First-principles data

1. SbGaSe2Te (C2/m), +1% biaxial strain in the (100) plane: PBE+D3(BJ) volume 26 Å³/atom
2. Ti2Cd (I4/mmm): MACE-MPA-0 (machine-learned potential) volume 18 Å³/atom; vs measured: volume = 18.36 Å³/atom (diffraction)
3. Ca4PBiO (I4mm), using the Ca4AsBiO cell parameters: DFT-PBE mean distance to the nearest neighbour 2.612 Å, mean distance from the P site to its 9 nearest neighbours 3.165 Å
4. CdMgS2 (R3m), +1% (0001) biaxial strain: DFT-PBEsol mean electron effective mass 0.18 m_e
5. SiGe (Pmma), -1% biaxial strain in the (010) plane: Tersoff (force field) energy relative to the unstrained cell 2.605 meV/atom, mean in-plane stress, positive in tension -1.991 GPa
6. Pb5SnS4Se2 (P1), -0.5% biaxial strain in the (001) plane: DFT-PBEsol (remark: doubtful: the k-mesh, or the interpolation on it, may be too coarse) shortest distance from Se to its first shell of neighbours 2.975 Å, longest distance from Se to its first shell of neighbours 3.021 Å
7. Al2NP (P-6m2): DFT (LDA) mean electron effective mass 0.13 m_e
8. In2PSb (R-3m): SCAN computed band gap 0.0 eV
9. LiAg3Cl2Br2 (P4mm): PBE0@PBE computed smallest direct gap 4.689 eV
10. cubic K2SiF6 (Fm-3m): RPBE computed band gap 6.9 eV; vs measured: optical gap = 9.6 eV (powder, 7.3 K, exciton peak in synchrotron VUV luminescence excitation spectrum)
11. AlBP2 (R3m): DFT (LDA) shear modulus (Hill average) 76.26 GPa, Young's modulus (Hill average) 186.0 GPa, elastic constant C11 205.2 GPa, elastic constant C12 47.85 GPa, elastic constant C13 53.10 GPa
12. Mg (Fm-3m): TPSS (remark: doubtful: it includes the strain energy of another functional's geometry) energy relative to the P63/mmc structure -0.93 meV/atom
13. CdLuGe (P63mc): PET-MAD-S 1.6 (machine-learned potential) volume 21 Å³/atom
14. Al4P2AsSb (Pmm2), +1% axial strain in the [100] direction: DFT-r2SCAN computed band gap 1.0 eV
15. AgCaAs (P63/mmc): SevenNet-0 (machine-learned potential) volume 23 Å³/atom; vs measured: AgCaAs (P-62m): volume = 21.32 Å³/atom (diffraction)
16. w-BN (P63mc), +2% biaxial strain in the (10-10) plane: DFT-PBE lowest optical phonon at the zone centre (negative if imaginary) 465.9 cm⁻¹
17. Pb3W2O9 (R-3c): DFT (LDA) volume 13 Å³/atom
18. PdCo2 (P-3m1), +1.5% [0001] uniaxial strain, lateral dimensions fixed: DFT (LDA) net magnetic moment 1.2 μB/atom
19. CuAl7 (C2/m): DFT-PBE density of states within about 0.2 eV of the Fermi level 0.375 states/eV per atom
20. Al2Cu3Ni2 (R3m): DFT-PBEsol density of states within about 0.2 eV of the Fermi level 0.483 states/eV per atom
21. Al2CoCu (Fm-3m), using the IrCoAl2 cell parameters: DFT (LDA) density of states within about 0.2 eV of the Fermi level 0.520 states/eV per atom, mean Fermi velocity 5.502 10⁵ m/s, largest spin moment on one atom 0.000 μB
22. SnPb3 (P-4m2): r2SCAN+SOC (remark: doubtful) mean Fermi velocity 6.824 10⁵ m/s
23. Al2Te3 (R3): DFT-PBEsol hole mass (harmonic mean over directions) 0.420 m_e
24. Al3PSb2 (P3m1): SevenNet-0 (machine-learned potential) volume 27 Å³/atom
25. InAlNSb (Pmm2): DFT-PBE volume 21 Å³/atom
26. SnMgO3 (R32), -1.2% axial strain in the [11-20] direction: PET-OMat-S (machine-learned potential) energy relative to the unstrained cell 1.002 meV/atom, uniaxial stress, positive in tension -2.290 GPa
27. tetragonal WSi2, +2% (001) biaxial strain: MACE-MPA-0 (machine-learned potential) energy relative to the unstrained cell 21.67 meV/atom, mean in-plane stress, positive in tension 12.41 GPa
28. ZrSiO4 (Fmmm): DFT-PBE volume 24 Å³/atom; vs measured: ZrSiO4 (I41/amd): volume = 10.90 Å³/atom (diffraction)
29. Cu4Fe (R-3m): PBE+rVV10L net magnetic moment 0.5 μB/atom; vs measured: Fe0.2Cu0.8 (alloy, fcc, Fm-3m): saturation moment per atom = 0.61 μB (nanostructure, per Fe atom, extrapolated to 0 K, nanocrystalline metastable alloy, magnetization)
30. NbTaO4 (Cmmm): WC density of states within about 0.2 eV of the Fermi level 0.485 states/eV per atom
31. GeSi7C8 (Cm), using the SnSi7C8 cell parameters: PBE0@PBE computed smallest direct gap 3.850 eV
32. Ti3SrBa2O9 (P4mm), +3% (100) biaxial strain, out-of-plane dimension fixed: DFT-PBEsol mean in-plane stress, positive in tension 7.645 GPa